[vdW-DF3-opt1] N in Cmcm, at 3 gigapascals: reciprocal of the direction-averaged inverse hole effective mass = 3.401 mₑ
[PBEsol+D3(BJ)] C2ClNO in P-1: computed E_gap = 3.09 eV
[MACE-MPA-0 (machine-learned potential)] Co3Pd2Si5 in C2/m: formation energy per atom = -0.40 eV atom⁻¹
[GLLB-SC] Ca2Zn2S3Se in P3m1: reciprocal of the direction-averaged inverse hole effective mass = 0.477 mₑ
[rev-vdW-DF2] tellurite (TeO2), +0.8% [001] uniaxial strain: mean atomic volume = 15.2 Å³/atom; vs measured: unstrained TeO2 (Pbca): volume 15.36 Å³/atom (diffraction)
[AM05] Co3CuInSb in P3m1: N(E) within ~0.2 eV of E_F = 0.790 states/eV per atom, spin polarisation near the Fermi level = 17.72 %, largest local spin magnetic moment μ_spin = 0.347 μ_B
[DFT (PBEsol)] CsLaO2 in R-3m: mean atomic volume = 20.6 Å³/atom
[r2SCAN meta-GGA] TiCr4Mo2 in R-3m: computed E_gap = 0.00 eV
[vdW-DF3-opt1] NbMo2Te6 in P-6m2: mean atomic volume = 26.6 Å³/atom
[HSE06 hybrid DFT] CsScZnF6 in P312: computed direct band gap = 7.944 eV
[MACE-MPA-0 (machine-learned potential)] HfZr2TiN4 in C2: mean atomic volume = 11.5 Å³/atom
[MACE-MPA-0+D3(BJ) (machine-learned potential)] Ba2CaB2O6 in R-3m: mean atomic volume = 14.1 Å³/atom; vs measured: Ba2CaB2O6 (C2/m): volume 13.76 Å³/atom (diffraction)
[PBEsol+DMFT] MnFe3Co2Ni2 in Amm2: largest screened d-shell local moment in the paramagnetic phase = 1.821 μ_B, largest instantaneous d-shell moment m_inst = 2.640 μ_B
[r²SCAN+D3(BJ)] Pt3SSe5 in P31m, +0.5% [11-20] uniaxial strain: energy relative to the unstrained structure = 0.220 meV/atom, σ_uniaxial (tensile > 0) = 0.669 GPa
[SevenNet-l3i5 (machine-learned potential)] CaMg2Ru in Cmcm (remark: without LO-TO splitting): highest optical phonon frequency at Γ = 275 cm-1
[optB88-vdW] TaMo3S4Te4 in Pm: N(E) within ~0.4 eV of E_F = 0.310 states/eV per atom
[r2SCAN meta-GGA] MnAgCuAl in F-43m, biaxial ε_∥ = +1%, (001) plane: net spin moment = 0.99 μ_B/atom
[BEEF-vdW] TaMoRu2Ni2Si6 in Cm, +1% [001] uniaxial strain: N(E) within ~0.4 eV of E_F = 0.443 states/eV per atom, energy relative to the unstrained structure = 0.482 meV/atom, σ_uniaxial (tensile > 0) = 0.993 GPa
[r²SCAN+rVV10] C14H8Se2 in Pbca, at 2 gigapascals: effective mass of electrons = 1.70 mₑ
[MACE-MPA-0 (machine-learned potential)] ordered Mg0.5Cd0.5Se in P4/mmm: c44 = 29.18 GPa, ν (Hill average) = 0.281, isotropic aggregate V_P = 4.389 km s⁻¹, transverse elastic wave velocity in the polycrystal = 2.422 km s⁻¹, Debye temperature from elastic wave velocities = 284.9 K
[HSE06+D3(BJ)] VCdBr4 in C2/m, moments aligned ↑↑↓: computed E_gap = 2.79 eV
[DFT (PBEsol)] USSe in Pnma, +0.5% [100] uniaxial strain: longest Se–X distance (X = first-shell neighbor) = 3.570 Å, average lateral strain = -0.166 %
[LAK] TiMnAu6 in P4/mmm: N(E) within ~0.2 eV of E_F = 0.513 states/eV per atom, spin polarisation near the Fermi level = 1.32 %, largest local spin magnetic moment μ_spin = 4.354 μ_B
[DFT (PBEsol)] VCrPt6 in P4/mmm, biaxial ε_∥ = +0.75%, (001) plane: N(E) within ~0.2 eV of E_F = 0.963 states/eV per atom, spin polarisation near the Fermi level = 54.91 %, largest local spin magnetic moment μ_spin = 3.017 μ_B, energy relative to the unstrained structure = 1.862 meV/atom, average in-plane stress (tensile positive) = 2.694 GPa
[r²SCAN+D3(BJ)] Mo2ReSnS8 in Amm2: mean atomic volume = 19.1 Å³/atom
[vdW-DF-cx] TiSn in I4/mmm: N(E) within ~0.2 eV of E_F = 0.976 states/eV per atom, average Fermi velocity = 3.170 10⁵ m/s
[r2SCAN meta-GGA] Mn2Pt3Ni2 in Cm: ⟨d_NN⟩ (Mn site, 12-fold coordination) = 2.742 Å
[MACE-MPA-0 (machine-learned potential)] TiSi in Cmmm, +1.5% uniaxial strain along [001], other dimensions held: softest optical mode frequency at q = 0 (negative if unstable) = 137.3 cm-1
[TM] anatase-type SnO2 in I41/amd: mean atomic volume = 13.9 Å³/atom; vs measured: SnO2 (P42/mnm): volume 11.92 Å³/atom (diffraction)
[DFT (PBEsol)] Pt4Pd5 in I4/mmm, at 4 GPa: N(E) within ~0.2 eV of E_F = 1.319 states/eV per atom
[r²SCAN+D3(BJ)] Zr3Se2Te4 in P-3m1: formation energy per atom = -1.22 eV atom⁻¹
[evGW0@PBEsol] C2Br3N in P2_1/c, at 1.5 gigapascals: computed direct band gap = 6.034 eV